First-principles data

compound  space group  method  result  experiment
orthorhombic K$_{2}$Ba$_{3}$S$_{6}$  Pmm2, No. 25  r2SCAN+rVV10  enthalpy of formation -1.74 eV per atom  -
orthorhombic NaFeF$_{3}$  Cmcm, No. 63  PBE  maximum magnetic moment on an individual atom 3.38 μB; saturation magnetisation μ_0M_s 0.00 T; energy of the lowest non-ferromagnetic order relative to the ferromagnetic state -20 meV per magnetic atom  NaFeF3 (Pnma): ordered moment 4.242 μB (for Fe, powder neutron diffraction)
rhombohedral FePdF$_{6}$  R-3, No. 148  r2SCAN+U  enthalpy of formation -2.02 eV per atom  -
V4FeZnB4  P4/m, tetragonal  r2SCAN  calculated bandgap energy 0.00 eV  -